formula  symmetry  case  measured  method  result
Li$_2$Cd$_3$Cl$_8$  C2/m  -  -  r2SCAN+rVV10  volume per atom 23.2 Å^3/atom
SrCuSF  P4/nmm  -  -  r2SCAN+rVV10  E$_f$ -2.34 eV per atom
Ti2N  Cmcm  (001) surface  -  r²SCAN  surface energy σ 2.03 J m-2
Al$_{31}$TaO$_{48}$  R3  -  -  HSE  calculated energy band gap 1.91 eV
Li2B2Se5  C2/c  -  -  r2SCAN+rVV10  theoretical density 4.34 g/cm^3; formation energy with respect to competing phases -26 meV per atom; cohesion energy 3.88 eV per atom
Pd5AuBi2  Pmma  -  -  r²SCAN  total magnetic moment per atom 0.00 μB/atom
RbGd$_2$Se$_6$  Immm  -  -  r²SCAN  volume per atom 29.7 Å^3/atom
La$_2$PI$_2$  P$\bar{3}$m1  -  -  r2SCAN+rVV10  theoretical density 5.29 g/cm^3; formation energy with respect to competing phases -53 meV per atom; cohesion energy 4.81 eV per atom; electronic DOS g(E$_F$) 0.35 per eV per atom
C14 TaCr$_2$  -  -  volume 14.11 Å³/atom (diffraction)  r2SCAN+rVV10  volume per atom 13.6 Å^3/atom
ZrPt5Si  P4/mmm  -  -  r²SCAN  theoretical density 16.32 g/cm^3; formation energy with respect to competing phases -24 meV per atom; cohesion energy 6.55 eV per atom; electronic DOS g(E$_F$) 0.18 per eV per atom
Sc$_3$SnO  P4/mbm  -  -  r²SCAN  modulus of rigidity (G) 51 GPa; E-modulus 132 GPa
Zr$_4$Cd$_2$O  C2/m  face: (1 0 0)  -  r²SCAN  γ_(100) for the most stable termination 1.16 J m-2; work function Φ of the (100) surface (lowest-energy termination) 3.93 eV